Calculated properties

Calculations on Br2ClIn2Rb [I4/mmm, No. 139] with evGW@r2SCAN yield a theoretical lowest direct bandgap of 3.264 eV.
Experimentally, GaS (3-layer polytype, R-3m) has a band gap of 2.55 eV (film, room-temperature photoluminescence). With r2SCAN+rVV10, we obtain for GaS (gallium(II) sulfide) [R-3m, No. 166] a theoretical lowest direct bandgap of 2.063 eV.
With hybrid DFT (HSE06), we obtain for AsLiNa2Se4 [I-4, No. 82] a theoretical lowest direct bandgap of 1.904 eV.
Calculations on AlAs5In4 [I-4m2, No. 119] (fixed In4AlP5 cell) with r2SCAN+D3(BJ)-ATM yield a theoretical lowest direct bandgap of 1.075 eV.
With DFT (LDA), we obtain for MgTiRhGa [F-43m] a theoretical lowest direct bandgap of 1.346 eV.
Calculations on IrPSb [P21/c, No. 14] (biaxial ε∥ = -3%, (001) plane) with DD-RSH-CAM+SOC yield a theoretical lowest direct bandgap of 1.222 eV.
Calculations on GaI4Y [C2/m, No. 12] with r2SCAN+rVV10 yield a theoretical lowest direct bandgap of 1.382 eV.
Calculations on CaLaNO [R3m, No. 160] (fixed SrLaNO cell) with SCAN+rVV10 yield a theoretical lowest direct bandgap of 2.318 eV.
With DFT (r2SCAN), we obtain for BaO6S2 [R3, No. 146] a theoretical lowest direct bandgap of 6.250 eV.
With DFT (PBEsol), we obtain for FrTe2Y [P63/mmc, No. 194] a theoretical lowest direct bandgap of 1.649 eV.
Calculations on Ge5STe4 [R3m, No. 160] with hybrid DFT (HSE06) yield a theoretical lowest direct bandgap of 1.549 eV.
With SCAN, we obtain for LiRuSnTa [F-43m, No. 216] a theoretical lowest direct bandgap of 1.712 eV.